Q: What does PBEsol give for Fe3Ni5 [No. 123] (pressurized to 3 GPa)?
A: The DOS near E_F (about ±0.2 eV) is 0.785 states/eV per atom, the spin polarization around the Fermi energy is -41.25 % and the largest local spin magnetic moment μ_spin is 2.503 Bohr magnetons.

Task: estimate the DD-PBE0 result for KScS2 [No. 194].
Answer: computed minimum direct band gap 4.024 eV

Task: estimate the LDA result for InSH [Pm].
Answer: conduction-band effective mass 0.29 m_0

Task: estimate the r2SCAN result for LaNi2Ge [No. 63] ((001) in-plane biaxial strain of +1.6%).
Answer: DOS near E_F (about ±0.2 eV) 0.697 states/eV per atom, E_strain 4.142 meV/atom and average in-plane stress (σ_xx + σ_yy)/2 (tensile > 0) 2.385 GPa

Task: estimate the HSE06 result for MgFe2B2 [No. 139] (remark: not the ground state; doubtful).
Answer: lowest zone-centre optic mode frequency (negative when imaginary) -132.1 1/cm

Task: estimate the PBEsol result for Cd2Cu2PAs [No. 187].
Answer: DOS near E_F (about ±0.2 eV) 0.263 states/eV per atom

Task: estimate the LDA result for K2Ag [No. 191].
Answer: heat of formation 0.2 eV/atom

Q: What does PBEsol give for AgSe [No. 87] (-1.2% [001] uniaxial strain)?
A: The DOS near E_F (about ±0.2 eV) is 0.314 states/eV per atom, the E_strain is 1.378 meV/atom and the σ_uniaxial (tensile > 0) is -1.612 GPa.

Task: estimate the optPBE-vdW result for VPtAl [No. 194] (collinear AFM, moments changing sign from one (0001) plane to the next).
Answer: volume per atom 15 Å³ per atom

Task: estimate the HSE06+BSE result for Cs4WO5 [No. 79].
Answer: binding energy of the first direct exciton 1.174 eV, lowest dipole-allowed exciton energy 3.420 eV and n(589 nm) with excitonic effects 1.889

Task: estimate the r2SCAN result for YHf2Al4 [I4/mmm] (-0.8% biaxial strain in the (001) plane) (remark: doubtful: the average over energy may be far from the value at the Fermi level itself, and can even change the other way).
Answer: DOS near E_F (about ±0.2 eV) 0.691 states/eV per atom

Task: estimate the SevenNet-0 (machine-learned potential) result for Ru2CoAl3 [No. 65].
Answer: volume per atom 13 Å³ per atom

Task: estimate the SevenNet-l3i5 (machine-learned potential) result for Mg4Bi3SbO14 [No. 12].
Answer: bulk modulus K 116 GPa

Task: estimate the r2SCAN+rVV10 result for Sc4PAsBi2 [No. 10] ((010) in-plane biaxial strain of -3%).
Answer: DOS near E_F (about ±0.2 eV) 0.202 states/eV per atom

Q: What does r2SCAN give for ZrTiO4 [No. 47]?
A: The cell length a is 3.126 Å, the b lattice parameter is 6.689 Å, the c-axis length is 6.729 Å, the ρ is 4.794 g/cm3 and the average distance from each atom to its closest neighbor is 2.009 Å.
Measurements on ZrTiO4 (orthorhombic, Pbcn) find a density of 5.15 g/cm³ (theoretical density from unit cell).

Task: estimate the GW (G₀W₀@PBEsol) result for rocksaline MgMoN2.
Answer: computed electronic band gap 1.3 eV

Task: estimate the PBEsol result for Hf4Si5Ge3 [Cm].
Answer: bulk modulus K 132 GPa

Q: What does MACE-MPA-0 (machine-learned potential) give for Ag4Zn5Al [No. 123]?
A: The lowest zone-centre optic mode frequency (negative when imaginary) is 27.78 1/cm.

Q: What does PBEsol give for Cs2MnF6 [P-3m1] (-2% biaxial strain in the (0001) plane)?
A: The net magnetic moment μ is 0.3 μB per atom.

Task: estimate the r2SCAN result for PdNi6Sn4 [No. 156].
Answer: heat of formation -0.1 eV/atom

Task: estimate the r2SCAN result for Ru8Si [I4/mmm].
Answer: elastic tensor component C33 485.7 GPa, elastic tensor component C44 172.5 GPa, Poisson's ratio (Hill) 0.294, longitudinal sound speed in the polycrystalline material 6.584 km s⁻¹, polycrystalline shear wave velocity 3.557 km s⁻¹ and Debye temperature from elastic constants 496.7 K

Task: estimate the HSE06+BSE result for GaGeP [P3m1].
Answer: median ħω of optical transitions 4.019 eV

Q: What does HSE06 give for ScTa5 [No. 65] (pressurized to 1 GPa) (remark: doubtful: it includes the strain energy of another functional's geometry)?
A: The relative enthalpy ΔH vs. the Cm polymorph is -50.27 meV/atom.

Task: estimate the SevenNet-l3i5 (machine-learned potential) result for Ca2PbO4 [No. 139].
Answer: lowest zone-centre optic mode frequency (negative when imaginary) -133.3 1/cm

Task: estimate the HSE06 result for PdAgZnCd [No. 216].
Answer: elastic tensor component C44 44.32 GPa and Poisson's ratio (Hill) 0.418

Task: estimate the r2SCAN+D3(BJ) result for Nb3S4Se2 [No. 156] (at the lattice parameters of Re3S4Se2).
Answer: computed electronic band gap 0.0 eV

Q: What does rev-vdW-DF2 give for PdCd [No. 221]?
A: The volume per atom is 17 Å³ per atom.
In experiments on PdCd (P4/mmm), the volume is 16.64 Å³/atom (diffraction).

Q: What does r2SCAN give for Ni4AsN7 [R3]?
A: The volume per atom is 9 Å³ per atom.

Q: What does HSE06 give for Ag2CuPO4 [No. 1] (+1.6% [001] uniaxial strain)?
A: The computed minimum direct band gap is 2.274 eV and the harmonic average of the effective mass of holes over crystal directions is 2.491 m_0.

Q: What does r2SCAN give for Ga2AsSb [No. 39]?
A: The computed electronic band gap is 0.5 eV.
Experimentally, GaAs0.5Sb0.5 (alloy, F-43m) has a band gap of 0.81 eV.

Task: estimate the HSE06 result for Ti3Co2Cu [No. 123] (+1.5% shear, axes [001] and [100]).
Answer: computed electronic band gap 0.0 eV

Task: estimate the LAK result for PbCuPt2O6 [No. 65].
Answer: net magnetic moment μ 0.0 μB per atom